rev-vdW-DF2 run on Sc4BiSe3(001) (No. 129) finished: surface energy σ = 0.38 J m-2
r2SCAN run on ZnCa2N2(001) (No. 139) (remark: on (001), N next to Ca, H to Ca and N) finished: E_a(NH3* dissociation, r2SCAN) = 0.17 eV, r2SCAN transition-state energy for NH3 dissociation = -0.4 eV
r2SCAN+rVV10 run on Mg2Pb3Se5 (No. 166) finished: magnetic moment = 0.00 μB per atom
r2SCAN run on TiCaLi2O4 (No. 152) finished: magnetic moment = 0.00 μB per atom
r2SCAN run on InLa3N2(10-13) (No. 194) (remark: perhaps lowered by a distortion) finished: surface energy σ = 0.76 J m-2
r2SCAN run on Al3FeTa2 (No. 194) finished: degree of current spin polarization (negative when minority-spin dominated) = 0.00 %, smallest principal value of the plasma frequency tensor = 2.57 eV, maximum directional plasma frequency ω_p,max = 2.66 eV, product of bulk resistivity and electron mean free path = 25.7 10⁻¹⁶ Ω m², resistivity × electron MFP, best axis = 24.8 10⁻¹⁶ Ω m², resistivity times electron mean free path along the axis where the product is largest = 26.1 10⁻¹⁶ Ω m²
r2SCAN run on Pt4Ta4C3(0001) (No. 164) finished: surface energy σ = 1.14 J m-2
r2SCAN+U run on Mg3RhW4O16 (P-1) finished: max. atomic moment = 0.53 μB, volume magnetization μ_0M = 0.00 T, energetic preference for ferromagnetism over the lowest-lying alternative ordering = -9 meV per magnetic atom
r2SCAN+rVV10 run on SnCd6Se4S4(101) (No. 111) finished: surface energy σ = 0.63 J m-2
r2SCAN run on θ-Ni2Si finished: volume per atom = 10.6 Å3/atom; vs expt.: volume 10.22 Å³/atom (diffraction)
r2SCAN+rVV10 run on Sn6Cu6Li11Na (No. 156) finished: volume per atom = 15.5 Å3/atom
HSE06 run on ZrPtO4 (No. 113) finished: theoretical E_g = 2.70 eV
r2SCAN+rVV10 run on Hg5K16Te8 (No. 123) finished: magnetic moment = 0.00 μB per atom
r2SCAN, harmonic run on InZnPt2Ba2 (No. 115) finished: minimum optical phonon frequency at q = 0 (r2SCAN, imaginary given as negative) = 54 cm⁻¹, highest q = 0 phonon frequency from the analytic part of the r2SCAN dynamical matrix = 157 cm⁻¹, r2SCAN frequency of the softest cell-doubling mode (imaginary shown as negative) = 23 cm⁻¹, frequency of the leading phonon instability in r²SCAN (negative, 0 if no mode is unstable) = 0 cm⁻¹, highest r2SCAN phonon frequency = 160 cm⁻¹, r²SCAN mean phonon frequency = 89 cm⁻¹
r2SCAN+rVV10 run on W2Ti13O32 (No. 5) finished: compression modulus = 165 GPa
r2SCAN run on PdNiSi2(001) (No. 11), spin-restricted finished: work function Φ = 4.59 eV
r2SCAN run on Pd7AgO12 (No. 10) finished: compression modulus = 190 GPa
an estimate of Ce³⁺'s light (r2SCAN+U ΔSCF and a learned potential's force constants) run on BaSi2O2N2 (No. 60) finished: estimated ΔE_Stokes(Ce³⁺) = 0.16 eV, predicted full width at half maximum of each of the two Ce³⁺ emission sub-bands at 300 K = 163 meV
r2SCAN run on Hg9Rh12Ru3Pr4B8 (No. 12) (remark: 4f moments left out) finished: magnetic moment = 0.00 μB per atom
r2SCAN+rVV10 run on Ba4Ge3Bi (No. 38) (remark: the magnetic order is undecided) finished: max. atomic moment = 0.04 μB, volume magnetization μ_0M = 0.02 T, spin polarization ratio at the Fermi energy (absolute value) = 6 %
r2SCAN run on NbAgLi2Si4O12 (No. 4) finished: enthalpy of formation = -2.68 eV per atom
r2SCAN run on PbReO4 (Cmcm) finished: volumetric mass density = 9.28 g cm⁻³, decomposition energy ΔE_d (compound minus competing phases) = -2 meV per atom, E_coh = 5.25 eV per atom, total density of states (TDOS) at E_F = 0.21 per eV per atom
r2SCAN+rVV10 run on Ga11ScCd12Ag12Te36 (No. 8), spin-restricted finished: volume per atom = 31.8 Å3/atom
r2SCAN run on Pb3Ru3O10 (P23) finished: rigidity modulus = 51 GPa, Young's modulus = 132 GPa